Simulation summary

Calculations on C2N2Se (Cmcm) with r²SCAN+D4 yield an average volume per atom of 20.2 Å³ per atom. Experiment gives C2N2Se (Pbca) a volume of 18.94 Å³/atom (200 K, diffraction).